{"formula": "Mg2CuAl", "sg": "P4mm", "xc": "DFT (PBEsol)", "volume [Å³/atom]": 17.3}
{"formula": "SrAu2Al", "sg": "Cmcm", "xc": "r2SCAN meta-GGA", "volume [Å³/atom]": 23.6}
{"formula": "AlClSe", "sg": "P3m1", "xc": "r2SCAN+D3(BJ)", "volume [Å³/atom]": 25.7}
{"formula": "AsHfRh", "sg": "Pnma", "xc": "PET-OMAD-S (machine-learned potential)", "volume [Å³/atom]": 15.9}
{"formula": "Al5CdFe", "sg": "Ama2", "xc": "DFT (PBEsol)", "volume [Å³/atom]": 15.6}
{"formula": "CuLa2Si", "sg": "R3m", "xc": "r2SCAN meta-GGA", "volume [Å³/atom]": 23.8}
{"formula": "CoGa2", "sg": "Fddd", "xc": "MACE-MPA-0 (machine-learned potential)", "volume [Å³/atom]": 14.1}
{"formula": "Ba7Bi2GaO2", "sg": "I4/mmm", "xc": "DFT (PBEsol)", "volume [Å³/atom]": 34.0}
{"formula": "AlInS2Te", "sg": "Cm", "xc": "r2SCAN+D3(BJ)-ATM", "volume [Å³/atom]": 25.6}
{"formula": "AsP3Se6", "sg": "Cm", "xc": "PET-OMat-S+D3(BJ) (machine-learned potential)", "volume [Å³/atom]": 21.9}
{"formula": "Ag2GaHg4InSe8", "sg": "Pm", "xc": "DFT (PBEsol)", "volume [Å³/atom]": 27.4}
{"formula": "HgSeTe4Zn4", "sg": "Cm", "xc": "Stillinger-Weber (force field)", "volume [Å³/atom]": 28.1}
{"formula": "fluorite-type PtAl2", "sg": "Fm-3m", "experiment": "volume 17.20 Å³/atom (diffraction)", "xc": "MEAM (force field)", "volume [Å³/atom]": 17.6}
{"formula": "AgGa2La", "sg": "Cmcm", "xc": "r2SCAN meta-GGA", "volume [Å³/atom]": 21.4}
{"formula": "HS2V", "sg": "R3m", "xc": "vdW-DF2", "volume [Å³/atom]": 14.7}
{"formula": "IrMoTi3", "sg": "Cmcm", "xc": "PET-OMat-S (machine-learned potential)", "volume [Å³/atom]": 15.6}
{"formula": "Sr8Ir4CoPt3", "sg": "R3m", "xc": "SevenNet-l3i5 (machine-learned potential)", "volume [Å³/atom]": 34.1}
{"formula": "MnFe2Ni3", "sg": "P4/nmm", "xc": "PET-OMat-S (machine-learned potential)", "volume [Å³/atom]": 11.3}
{"formula": "Ta3MoC4", "sg": "Pm-3m", "xc": "DFT (PBEsol)", "volume [Å³/atom]": 10.7}
{"formula": "AsBa3Br2Cl", "sg": "P4/mmm", "xc": "DFT-LDA", "volume [Å³/atom]": 37.3}
{"formula": "AlTi2W", "sg": "Fm-3m", "xc": "r2SCAN meta-GGA", "volume [Å³/atom]": 15.9}
{"formula": "As4CoRh3S4", "sg": "R3", "xc": "DFT (PBEsol)", "volume [Å³/atom]": 15.4}
{"formula": "AlBaGaSe4", "sg": "P4/nbm", "xc": "r2SCAN meta-GGA", "volume [Å³/atom]": 29.3}
{"formula": "Ge2LaPt", "sg": "Cmcm", "xc": "r2SCAN meta-GGA", "volume [Å³/atom]": 21.2}